Simulation summary

1. AgP<sub>2</sub>VS<sub>6</sub>, two-dimensional (2D) nanosheet: HSE06 hybrid DFT (remark: not the ground state) ionization energy 6.8 eV
2. TiV3C2P2 (P3m1), (11-20) surface, 7.6 Å film: HSEsol work function 4.5 eV
3. IrSi (P21/c), (010) surface, 20.5 Å film: HISS work function 4.8 eV [lab value: IrSi (Pnma): work function 5.08 eV (photoemission in UHV)]
4. orthorhombic MnFe<sub>5</sub>Al<sub>6</sub> intermetallic (Cmmm, #65), (010) facet, 6.1 Å film: DFT (PBEsol) mean nearest-neighbour (NN) spacing 2.444 Å, film thickness measured between the outermost atomic centers 4.351 Å, minimum distance between any two atoms 2.416 Å
5. ilmenite LiNbO<sub>3</sub>, Y-on-Nb substitution, 1 in 8: HSE06 hybrid DFT substitution energy 2.8 eV
6. hexagonal Hf<sub>2</sub>GeSb (P6<sub>3</sub>/mmc, #194), Ga-on-Ge substitution, 1 in 8: r2SCAN meta-GGA unit-cell edge length a 3.931 Å, c-axis lattice parameter 13.17 Å, ⟨d⟩ from the doped site to its 6 NNs 2.693 Å, relative change in volume per atom 0.109 %
7. tetragonal copper oxide (CuO) (P4<sub>2</sub>/mmc, #131), P-on-O substitution, 25% P: DFT (PBEsol) DOS within ~0.4 eV of E<sub>F</sub> 0.320 states/eV per atom
8. La2ScPt2 (P4/mbm), Co substituting for Pt, 1 in 12: r2SCAN meta-GGA DOS within ~0.4 eV of E<sub>F</sub> 0.957 states/eV per atom
9. tetragonal strontium zinc germanide (SrZn<sub>4</sub>Ge<sub>3</sub>) (P4/mmm, #123), neutral missing Sr atom, 32-atom cell, from the pure elements: r2SCAN+SOC (remark: doubtful: it includes the strain energy of another functional's geometry) defect formation enthalpy ΔH<sub>f</sub> 2.8 eV
10. trigonal hafnium titanium niobium nitride (HfTi<sub>4</sub>NbN<sub>6</sub>) (P3m1, #156), Bi-on-Ti substitution (site 1 of 4), 1 in 16: HSE06 hybrid DFT (remark: doubtful: it includes the strain energy of another functional's geometry) substitution energy 9.6 eV
11. CaYPt<sub>2</sub> intermetallic, (110) thin film, about 10 Å thick (on the ordered crystal's own axes), with Ba for the outermost Ca: HISS work function 2.6 eV
12. SrPd2AsP3 (Imm2): r2SCAN meta-GGA mean interatomic distance between arsenic and its 4 nearest neighbouring atoms 2.401 Å
13. In7P2As2Sb3 (I-4m2): rVV10 calculated highest occupied to lowest unoccupied eigenvalue gap 0.000 eV
14. Ca2Rh4InSb3 (C222), Bi substituting for Sb (4-fold site), 1 in 9: HSE06 hybrid DFT substitution energy 0.8 eV
15. hexagonal zirconium telluride (ZrTe) (P-6m2, #187): DFT (PBEsol) bulk modulus 105 GPa
16. orthorhombic ZrFe<sub>2</sub>Al intermetallic (Immm, #71): HSEsol (remark: doubtful: the cells may be in different spin or electronic states, so their differences needn't come from the stated change) DOS within ~0.4 eV of E<sub>F</sub> 0.449 states/eV per atom, DOS spin polarization near E<sub>F</sub> -51.93 %, maximum local spin moment 3.176 μB
17. 1T-SiTe<sub>2</sub>, Re-on-Si substitution, 1 in 9: rev-vdW-DF2 (remark: doubtful: it relaxed to a cell whose proportions differ from the given one's by over 8%) DOS within ~0.4 eV of E<sub>F</sub> 0.560 states/eV per atom
18. cubic uranium antimonide (USb) (Fm-3m, #225): TM DOS within ~0.2 eV of E<sub>F</sub> 2.316 states/eV per atom, mean magnitude of the group velocity on the Fermi surface 1.196 10⁵ m/s, DOS spin polarization near E<sub>F</sub> 81.04 %, maximum local spin moment 2.432 μB [lab value: ordered moment 2.8 μB (NaCl type, for U)]
19. Cl$_4$GaOTa (C2, No. 5), nanosheet, 2 layers: DFT (PBEsol) ionization energy 7.0 eV
20. hexagonal magnesium yttrium platinum silicide (Mg<sub>3</sub>Y<sub>3</sub>PtSi<sub>2</sub>) (P-62m, #189), (10-10) facet, 12.4 Å film: r2SCAN meta-GGA DOS within ~0.2 eV of E<sub>F</sub> 0.373 states/eV per atom
21. chalcopyrite ZnSiAs<sub>2</sub> (I-42d, #122), Sb-on-As substitution, 1 in 16: r2SCAN meta-GGA unit-cell edge length a 5.640 Å, c-axis lattice parameter 10.97 Å, ⟨d⟩ from the doped site to its 4 NNs 2.550 Å, relative change in volume per atom 1.633 %
22. orthorhombic Ca<sub>3</sub>Mn<sub>2</sub>O<sub>7</sub> (Cmc2<sub>1</sub>, #36), Re-on-Mn substitution, 1 in 8: r2SCAN meta-GGA (remark: not the ground state) unit-cell edge length a 19.16 Å, unit-cell edge length b 5.355 Å, c-axis lattice parameter 5.346 Å, ⟨d⟩ from the doped site to its 6 NNs 1.898 Å, relative change in volume per atom 3.295 %
23. rhombohedral IrNi intermetallic (R-3m, #166), Pt-on-Ni substitution, 1 in 16: r2SCAN meta-GGA DOS within ~0.4 eV of E<sub>F</sub> 1.357 states/eV per atom
24. stannite Cu<sub>2</sub>ZnGeTe<sub>4</sub>, Sn-on-Zn substitution, 1 in 4: r2SCAN+SOC (remark: doubtful: it includes the strain energy of another functional's geometry) substitution energy 1.5 eV
25. hexagonal Hf<sub>4</sub>SnC<sub>2</sub>Se (P-6m2, #187): PET-OMat-S (machine-learned potential) mean atomic volume 17 Å3/atom
26. trigonal cesium tantalum chloride (Cs<sub>2</sub>TaCl<sub>6</sub>) (P-3m1, #164): vdW-DF-C09 mean atomic volume 28 Å3/atom [lab value: Cs2TaCl6 (Fm-3m): volume 30.10 Å³/atom (200 K, diffraction)]
27. hexagonal uranium copper germanide (UCuGe) (P-6m2, #187), (11-20) facet, 4.1 Å film: r2SCAN meta-GGA DOS within ~0.2 eV of E<sub>F</sub> 0.809 states/eV per atom, DOS spin polarization near E<sub>F</sub> 44.30 %, maximum local spin moment 2.500 μB
28. BaGeOsO6 (P312): HSE06 hybrid DFT calculated energy gap 1.5 eV
29. tetragonal calcium rhodium gallium germanide (CaRh<sub>2</sub>GaGe) (I4mm, #107), (100) facet, 8.3 Å film: HSE06 hybrid DFT (remark: doubtful: it includes the strain energy of another functional's geometry) γ<sub>surf</sub> 1.5 J m⁻²
30. Hf2TaS3Te3 (Cm): rMS-RPBEl DOS within ~0.2 eV of E<sub>F</sub> 0.401 states/eV per atom
31. tetragonal Pt<sub>2</sub>CuAl intermetallic (P4/mmm, #123), Be-on-Cu substitution, 1 in 8: r2SCAN meta-GGA unit-cell edge length a 3.967 Å, c-axis lattice parameter 3.472 Å, ⟨d⟩ from the doped site to its 12 NNs 2.664 Å, relative change in volume per atom -0.656 %
32. tetragonal silver manganese tin sulfide (Ag<sub>2</sub>MnSnS<sub>4</sub>) (I-4, #82), Al-on-Sn substitution, 1 in 4: r2SCAN+rVV10 (remark: doubtful) total spin moment m<sub>s</sub> of the cell 0.000 μB, maximum local spin moment 4.195 μB